rhombohedral Ni2CsSe3 (space group R-3m, #166) by r²SCAN+rVV10 => calculated bandgap energy 0.50 eV
rhombohedral MgSrLi5N3 (space group R3m, #160) by HSE06 hybrid DFT => calculated bandgap energy 2.94 eV
orthorhombic SnZnAs2 (space group Pna21, #33) by DFT (PBE) => calculated bandgap energy 0.00 eV [measured: SnZnAs2 (I-42d): band gap 0.59 eV (single crystal)]
trigonal Lu6O7S2 (space group P-3m1, #164) by HSE06 with spin-orbit coupling => calculated bandgap energy 4.21 eV
tetragonal TcAgO4 (space group I-42m, #121) by HSE06 hybrid DFT => calculated bandgap energy 2.21 eV
orthorhombic TiGdO3 by r²SCAN+U => calculated bandgap energy 1.10 eV
SnO (space group P63cm) by DD-r²SCANH with spin-orbit coupling => calculated bandgap energy 1.56 eV [measured: SnO (P4/nmm): band gap 0.7 eV (indirect, approximate)]
rhombohedral LuTlS2 (space group R-3m, #166) by HSE06 hybrid DFT => calculated bandgap energy 1.74 eV
RbBrO3 (space group R3m) by HSE06 hybrid DFT => calculated bandgap energy 5.40 eV
rhombohedral GaNa3F6 (space group R-3, #148) by r²SCAN+rVV10 => calculated bandgap energy 7.12 eV
Pb6Te5I2 (space group P-1) by r²SCAN+rVV10 => calculated bandgap energy 1.30 eV
monoclinic NiMnP2O8 (space group C2/m, #12) by r2SCAN meta-GGA => calculated bandgap energy 0.59 eV
orthorhombic SnIF (space group Pnma, #62) by r²SCAN+rVV10 => calculated bandgap energy 2.60 eV
orthorhombic Al3CdLa2 (space group Pmm2, #25) by r2SCAN meta-GGA => calculated bandgap energy 0.00 eV
monoclinic Ba2TlSbO6 (space group C2/m, #12) by HSE06 hybrid DFT => calculated bandgap energy 1.49 eV
CeAl (space group Pm-3m) by r2SCAN meta-GGA => calculated bandgap energy 0.00 eV
rhombohedral Na2HgC2O6 (space group R-3, #148) by HSE06 hybrid DFT => calculated bandgap energy 3.38 eV
orthorhombic TaLi2N2F (space group Pmmn, #59) by HSE06 hybrid DFT => calculated bandgap energy 2.76 eV
trigonal HgPt6Rb2 (space group P-3m1, #164) by r2SCAN meta-GGA => calculated bandgap energy 0.00 eV
rhombohedral Fe3Zn2O8 (space group R-3m, #166) by r²SCAN+U => calculated bandgap energy 0.14 eV
hexagonal TaSrAsO6 (space group P-6c2, #188) by HSE06 hybrid DFT => calculated bandgap energy 4.32 eV
monoclinic Tl3BS3 (space group P21/m, #11) by DFT (PBE) => calculated bandgap energy 1.40 eV
KCuSe (space group P-6m2) by HSE06 hybrid DFT => calculated bandgap energy 1.27 eV
tetragonal VBa11O13 (space group P4/mmm, #123) by r²SCAN+U => calculated bandgap energy 1.00 eV